| crystal | space group | functional | remark | volume per atom [A^3/atom] | lab value |
|---|---|---|---|---|---|
| CaAgSeI | R-3m | SevenNet-0+D3(BJ) (machine-learned potential) | - | 28.2 | - |
| RePt2 | Cmcm | CHGNet 0.3.0 (machine-learned potential) | doubtful: it relaxed to a cell whose proportions differ from the given one's by over 8% | 15.5 | - |
| cubic Na3Sb | - | PET-OMat-S+D3(BJ) (machine-learned potential) | - | 24.8 | Na3Sb (P63/mmc): volume 29.48 Å³/atom (diffraction) |
| Nb3AsN | Pm-3m | r²SCAN | - | 14.9 | - |